DFT results

| crystal | space group | case | theory | remark | result | measured |
|---|---|---|---|---|---|---|
| NdGeSi | Cmcm | - | LDA+U | - | density of states N(E) averaged over approximately E_F ± 0.2 eV 0.574 states/eV per atom; spin polarization near E_F -13.40 %; largest atomic spin magnetic moment 2.880 μB | - |
| tetragonal Cu3Pt5 | P4/mmm | - | MACE-MPA-0 (machine-learned potential) | - | volume 14.3 A^3/atom | - |
| monoclinic B2CoTi | P2_1/c | - | DFT-LDA | - | density of states N(E) averaged over approximately E_F ± 0.4 eV 0.587 states/eV per atom | - |
| rhombohedral COS | R3m | - | HSE06+D3 | - | lowest zone-center optical phonon frequency (negative if imaginary) 85.88 cm^-1 | - |
| trigonal ordered Ga0.5Al0.5As | P3m1 | at the lattice parameters of GaAlP2 | HSE06 hybrid DFT | - | computed minimum vertical band gap 2.021 eV; harmonic average of the effective mass of holes over crystal directions 0.269 m0 | - |
| CsBiCl6 | R-3m | - | DFT (PBEsol) | - | volume 33.9 A^3/atom | - |
| monoclinic ordered In0.75Al0.25P0.75Sb0.25 | Pm | - | HSE06 hybrid DFT | - | computed energy band gap 0.43 eV | - |
| monoclinic C7H5P | Pc | - | rVV10 | - | electron band mass 2.14 m0 | - |
| hexagonal InSc2Se | P6_3/mmc | - | r2SCAN meta-GGA | - | computed energy band gap 0.00 eV | - |
| orthorhombic Li2NiSr | Cmcm | - | PET-OMat-S (machine-learned potential) | - | E_form 0.04 eV atom⁻¹ | - |
| orthorhombic Br2IPbTl | Cmc2_1 | - | r2SCAN meta-GGA | doubtful | harmonic average of the effective mass of holes over crystal directions 0.757 m0 | - |
| anti-Ruddlesden–Popper As2Ca4O | - | -1.5% biaxial strain parallel to (100) | r2SCAN meta-GGA | - | volume 22.2 A^3/atom | - |
| baddeleyite (O2Zr) | - | under +4.5% shear between [100] and [010] | MN15 | - | computed minimum vertical band gap 7.109 eV | unstrained O2Zr (monoclinic, P21/c): smallest direct gap 5.3 eV (electron energy loss spectroscopy) |
| C6F6 | P21/c | - | DD-RSH-CAM | - | computed minimum vertical band gap 7.801 eV | - |
| hematite (Fe2O3) | - | under +2.25% shear between [11-20] and [0001] | MACE-MPA-0 (machine-learned potential) | - | strain energy per atom 1.126 meV per atom; shearing stress (τ) 1.472 GPa | - |
| orthorhombic Bi2GeS2Te2 | Pmm2 | pressurized to 0.5 GPa | r2SCAN meta-GGA | - | volume 30.7 A^3/atom | - |
| rhombohedral AsCo3O8 | R-3m | pressurized to 20 GPa | r2SCAN meta-GGA | - | computed energy band gap 0.00 eV | - |
| trigonal Ba3FeMn2O9 | P3m1 | +1.5% biaxial strain parallel to (0001) | BEEF-vdW | - | density of states N(E) averaged over approximately E_F ± 0.4 eV 0.480 states/eV per atom; spin polarization near E_F 25.64 %; largest atomic spin magnetic moment 3.284 μB | - |
| D022 Al3V | I4/mmm | under biaxial strain of +2% in the (110) plane, other dimensions fixed | MACE-MPA-0 (machine-learned potential) | - | strain energy per atom 11.33 meV per atom; mean in-plane normal stress in the tension-positive convention 6.104 GPa | - |
| rhombohedral Br3Rb | R-3m | at the lattice parameters of KBr3 | AM05 | - | computed minimum vertical band gap 2.437 eV | - |
| tetragonal IS4Ti2Y | P4/mmm | -2% biaxial strain parallel to (001) | r2SCAN meta-GGA | - | cell length a 4.597 Å; lattice parameter c 9.536 Å; mass density 3.624 g/cc; mean nearest-neighbour (NN) spacing 2.442 Å; shortest I–X distance (X in the first shell) 2.745 Å; first-shell I bond distance (max.) 2.745 Å | - |
| PtPd2Te3Se3 | P3m1 | - | r2SCAN meta-GGA | - | computed energy band gap 0.00 eV | - |
| orthorhombic Au2CdS4Sn | Pmn2_1 | - | DFT (PBEsol) | - | harmonic average of the effective mass of holes over crystal directions 0.745 m0 | - |
| rhombohedral AgC2KN2 | R-3m | - | AM05 | - | electron band mass 0.85 m0 | - |
| tetragonal Ag4Al3La2Si | P-4m2 | - | r2SCAN meta-GGA | doubtful | density of states N(E) averaged over approximately E_F ± 0.2 eV 0.558 states/eV per atom | - |
| triclinic C17H22O5S | P1 | pressurized to 6 GPa | HSE06+D3(BJ) | doubtful: the cell isn't fully relaxed | computed minimum vertical band gap 4.485 eV; harmonic average of the effective mass of holes over crystal directions 2.715 m0 | - |
| orthorhombic CN2Nb2W2 | Imm2 | - | DFT (PBEsol) | - | density of states N(E) averaged over approximately E_F ± 0.2 eV 0.357 states/eV per atom | - |
| tetragonal InLa2Ni4Si3 | P-4m2 | - | r2SCAN meta-GGA | - | volume 17.1 A^3/atom | - |
| orthorhombic Au5Os2Si | Pbam | - | r2SCAN meta-GGA | - | E_form 0.34 eV atom⁻¹ | - |
| cubic Mn3Sn | Fm-3m | under uniaxial strain of -4.5% in the [001] direction | OFR2 | not the ground state | magnetic moment per atom 1.75 Bohr magnetons per atom | - |
| trigonal Au3C6CoN6 | P-31m | - | r2SCAN meta-GGA | doubtful: two programs disagree under PBEsol | computed energy band gap 3.03 eV | - |
| NbRuCoTi | F-43m | - | PET-OMat-S (machine-learned potential) | not the ground state | lowest zone-center optical phonon frequency (negative if imaginary) 159.5 cm^-1 | - |